First-principles data

KI in Fm-3m / DFT (LDA) / K0 16 GPa; vs measured: bulk modulus = 11.76 GPa (298 K, compressibility)
ScAu2 in I4/mmm / optB86b-vdW / near-Fermi-level density of states (DOS, window half-width ≈ 0.2 eV) 0.364 states/eV per atom / avg. Fermi velocity vF 5.727 10⁵ m/s
hexagonal intermetallic AgAl₃ in P6₃/mmc, with the lattice vectors of IrAl₃ / MS2 / near-Fermi-level density of states (DOS, window half-width ≈ 0.2 eV) 0.401 states/eV per atom
orthorhombic scandium gallium aluminum nitride ScGa₂AlN₄ in Cmmm / MACE-MPA-0 (machine-learned potential) / volume per atom 10 Å3/atom
rock-salt NaI / DFT (LDA) / volume per atom 31 Å3/atom; vs measured: volume = 33.90 Å³/atom (diffraction)
L10 PdHg / DFT-r2SCAN / Debye temperature derived from elastic moduli 194.6 K
wurtzite CdS in P6₃mc / PET-OMAD-S (machine-learned potential) (remark: without LO-TO splitting) / ω_max(Γ) 294 cm⁻¹; vs measured: CdS (F-43m): highest zone-centre phonon = 246 cm⁻¹ (film, 4.1 nm, 100 K, in situ resonant Raman)
rock-salt RbH in Fm3̄m / DFT-PBE / theoretical energy band gap 2.9 eV; vs measured: optical gap = 4.91 eV (at an unstated temperature, by optical transmission)
cubic intermetallic TiCu₂Al in Fm3̄m, external pressure of 4 GPa / DFT-PBEsol / K0 166 GPa
rhombohedral gallium aluminum antimonide GaAlSb₂ in R3̄m / PET-OMAD-S (machine-learned potential) / K0 60 GPa
Y3PbS4 in Pm-3m / DFT-PBEsol / near-Fermi-level density of states (DOS, window half-width ≈ 0.4 eV) 0.419 states/eV per atom / GH 42.97 GPa / VRH Young's modulus 110.8 GPa / maximum phonon frequency at Γ (simulation cell) 258.2 cm⁻¹ / ΔE_mix vs. Fm3̄m YS and Fm3̄m PbS 104.9 meV per atom / Poisson's ratio (Hill) 0.289
AuCu3-type ScIn₃ / rSCAN (remark: doubtful) / avg. Fermi velocity vF 6.605 10⁵ m/s
tetragonal HfZrCSi in P4/mmm / DFT (LDA) / formation enthalpy -0.4 eV atom⁻¹
hexagonal ReB₂ in P6₃/mmc, external pressure of 16 GPa / DFT-PBEsol / volume per atom 9 Å3/atom; vs measured: ReB2 (P63/mmc) at ambient pressure: volume = 9.08 Å³/atom (diffraction)
hexagonal intermetallic LiPd in P6̄m2 / PET-OMat-S (machine-learned potential) (remark: without LO-TO splitting) / ω_max(Γ) 380 cm⁻¹
rutile-type OsO₂, external pressure of 10 GPa / DFT-PBEsol / theoretical energy band gap 0.0 eV
B1 SrTe, -0.8% equibiaxial strain in (001) / WC / harmonic average of the effective mass of holes over crystal directions 0.324 m₀ / strain energy 1.679 meV per atom / mean in-plane stress σ∥ (positive = tensile) -0.800 GPa
tetragonal Cd₂STe in P4̄m2, +0.75% equibiaxial strain in (001) / PBE+D3(BJ) / strain energy 0.298 meV per atom / mean in-plane stress σ∥ (positive = tensile) 0.289 GPa
trigonal scandium gallium nitride ScGaN₂ in P3m1 / DFT-r2SCAN / formation enthalpy -1.2 eV atom⁻¹
rock-salt MgS in Fm3̄m, external pressure of 10 GPa / GW (G0W0 from PBE) / theoretical smallest direct gap 6.198 eV
cubic tin lead telluride SnPb₃Te₄ in Pm3̄m / DFT-HSE06 / theoretical energy band gap 0.3 eV
trigonal strontium gallium tin hydride SrGaSnH in P3m1, +1.6% equibiaxial strain in (0001) / DFT-PBEsol / lattice strain Δd/d0 of the (0001) planes -1.129 %
tetragonal B₃N₂P in I4̄m2 / DFT-r2SCAN / volume per atom 8 Å3/atom
trigonal BV₂ in P3̄m1 / DFT-PBE / formation enthalpy -0.2 eV atom⁻¹
cubic Al₄Sb₃P in P4̄3m / PET-OMat-S (machine-learned potential) / ΔE_mix vs. F4̄3m AlP and F4̄3m AlSb 43.55 meV per atom
orthorhombic zirconium scandium cobalt silicide ZrScCo₄Si₄ in Cmmm / DFT-PBEsol / density 6.093 g/cm^3 / average nearest-neighbor distance 2.350 Å / lattice parameter along the a axis 5.261 Å / lattice constant b 9.543 Å / c lattice constant 5.258 Å / average nearest-neighbor distance around Sc (CN = 16) 2.954 Å
tetragonal magnesium zinc oxide MgZnO₂ in P4/mmm / DFT-PBEsol / average κL at 300 K 16.81 W/(m K) / phonon thermal conductivity perpendicular to the c-axis at 300 K 17.04 W/(m K) / lattice contribution to the c-axis thermal conductivity at 300 K 16.36 W/(m K) / orientation-averaged phonon thermal conductivity at 300 K for isotopically pure material 17.23 W/(m K)
rhombohedral indium fluoride InF₃ in R3̄c / DFT-PBE / volume per atom 16 Å3/atom; vs measured: volume = 15.19 Å³/atom (diffraction)
MoRhCo2 in P4/mmm / DFT-PBEsol / volume per atom 12 Å3/atom
rhombohedral B₂PSb in R3m, +1% equibiaxial strain in (0001) / DFT-PBEsol / softest optical mode frequency at q = 0 (negative if unstable) 147.0 cm⁻¹
B2 ScRu in Pm-3m / DFT-r2SCAN / near-Fermi-level density of states (DOS, window half-width ≈ 0.2 eV) 0.790 states/eV per atom / avg. Fermi velocity vF 5.918 10⁵ m/s / GH 56.20 GPa / VRH Young's modulus 150.0 GPa / stiffness matrix element C11 259.4 GPa / stiffness matrix element C12 97.17 GPa; vs measured: Young's modulus = 155 GPa (B2)
hexagonal molybdenum boride MoB in P6̄m2 / WC / near-Fermi-level density of states (DOS, window half-width ≈ 0.2 eV) 0.909 states/eV per atom / avg. Fermi velocity vF 4.234 10⁵ m/s